Ba₃P₃O₁₀Cl (Pca2₁); revPBE+D3; computed least direct gap 5.56 eV
O3-CoLiO₂; PBE+D3, Reuss's bound, as under hydrostatic pressure; bulk modulus 153 GPa; vs experiment: bulk modulus = 149 GPa (powder, high-pressure X-ray diffraction)
Be₂BO₄H (Pbca); HSE06+D3 (remark: of the electrons alone, at long wavelengths); refractive index 1.59; birefringence 0.0745; vs experiment: refractive index = 1.591 (hambergite, at 589 nm, single tabulated index), size of the birefringence = 0.072 (hambergite, single crystal, at 589 nm)
InAs; PBE0; elastic constant C33 87.1 GPa; elastic constant C44 40.1 GPa; elastic constant C66 40.1 GPa; vs experiment: C44 = 39.59 GPa (zincblende, 298 K, n-type, ultrasound)
Ba3Ho2P4S16 (Pbcn); DFT-PBEsol; energy of formation -1.22 eV/atom
magnetite (Fe3O4) (Fd-3m); BEEF-vdW; net moment 0.57 μB/atom; vs experiment: saturation moment per atom = 0.57 μB (inverse spinel)
zircon-type HoPO₄; DFT-r2SCAN (remark: 4f levels left out); computed band gap 6.88 eV
rock-salt CaSe; DFT-r2SCAN; bulk modulus 52 GPa; vs experiment: bulk modulus = 49 GPa (NaCl type, mean cation polyhedral modulus, equals crystal's by symmetry)
Cu₂PbO₂ (C2/c); vdW-DF2; energy of formation -0.97 eV/atom
argyrodite (Ag₈GeS₆), geometry optimized with r2SCAN; HISS; computed least direct gap 2.02 eV; vs experiment: band gap = 1.4 eV (single crystal)
AlN; DFT-r2SCAN; computed least direct gap 4.87 eV; vs experiment: band gap = 6.3 eV (direct)
rock-salt AgBr (Fm-3m); r²SCAN+D4; lattice constant a 5.753 Å; vs experiment: a = 5.77 Å (sodium chloride structure, 298 K)
Cu₃Ba₂O₄Cl₂ (I4/mmm); vdW-DF2; volume 21.1 Å³/atom; vs experiment: volume = 19.10 Å³/atom (diffraction)
HgCl (I4/mmm); optB86b-vdW; lattice constant a 4.472 Å; lattice constant c 11.019 Å; vs experiment: a = 4.478, c = 10.91 Å (calomel, 299 K, X-ray diffraction)
Fe₂YbO₄ (R-3m); r²SCAN+U; spin moment of Yb 0.76 μB; spin moment of Fe 3.84 μB; spin moment of O 0.24 μB
carlinite (Tl₂S); LAK (remark: it relaxed far from the starting structure); lattice constant a 12.800 Å; lattice constant c 20.026 Å; vs experiment: a = 12.2, c = 18.17 Å (distorted anti-CdI2 type)
cubic Laves phase Fe₂Lu; r²SCAN+D4; net moment 1.24 μB/atom; vs experiment: saturation moment per atom = 0.99 μB (C15)
AuI (P4₂/ncm); DFT-HSE06; energy of formation -0.15 eV/atom; vs experiment: formation enthalpy = 0 eV/atom (298 K)
Cr₂CdSe₄ spinel; DFT-r2SCAN; energy of formation -0.84 eV/atom
LiZnN (F-43m); optB88-vdW; computed least direct gap 0.63 eV; vs experiment: band gap = 1.98 eV (photoacoustic spectroscopy)
double perovskite NbYSr₂O₆; revPBE+D3; volume 14.1 Å³/atom; vs experiment: volume = 14.05 Å³/atom (293 K, diffraction)
rock-salt BaO (Fm-3m); HSE06+D3; isotropic shear modulus 40.3 GPa; isotropic Young's modulus 104 GPa; isotropic Poisson's ratio 0.291; elastic constant C11 148 GPa; elastic constant C12 50.6 GPa; elastic constant C13 50.6 GPa; vs experiment: shear modulus = 36.7 GPa, Poisson's ratio = 0.297 (rock salt, 298 K, adiabatic, Hill average of single-crystal constants, ultrasonic pulse), C11 = 125.7 GPa (single crystal, 293 K, ultrasonic), C12 = 48.1 GPa (single crystal, 293 K, ultrasonic)
defect chalcopyrite In₂CdTe₄ (I-4); BLYP; computed least direct gap 0.67 eV; vs experiment: smallest direct gap = 1.25 eV (293 K, unpolarized, optical absorption)
CuCa₂O₃ (Immm); r²SCAN+rVV10; longitudinal speed of sound 7.25 km/s; transverse speed of sound 4.13 km/s; Debye temperature 581 K; vs experiment: Debye temperature = 513 K (polycrystal, calorimetric, heat capacity fit)
SnAu₂K₂S₄ (P-1); DFT-PBE; computed band gap 1.65 eV; vs experiment: band gap = 2.75 eV (triclinic)
perovskite KCoF3 (Pm-3m); rVV10; energy of formation -2.39 eV/atom
α-FeLiPO₄; revPBE (remark: in its own antiferromagnetic order); net moment 0.00 μB/atom; vs experiment: saturation moment per atom = 0.6286 μB (orthorhombic olivine, single crystal, in a saturating field, 5 K, pulsed-field magnetization)
beta-AgI; DFT-r2SCAN; computed least direct gap 1.86 eV; vs experiment: band gap = 2.8 eV (wurtzite, 300 K)
SnGaKSe₄ (I222); DFT-PBE; energy of formation -0.72 eV/atom
NbGdBa₂O₆ double perovskite (I4/m); r²SCAN+D4; spin moment of Gd 6.84 μB
chalcopyrite SnZnAs₂; DFT-r2SCAN; elastic constant C33 95.7 GPa; elastic constant C44 46.5 GPa; elastic constant C66 46.5 GPa
AlSb, after r2SCAN+rVV10 structural relaxation; diffusion Monte Carlo; cohesive energy 3.36 eV per atom; vs experiment: cohesive energy = 3.6 eV per atom (enthalpy of atomisation)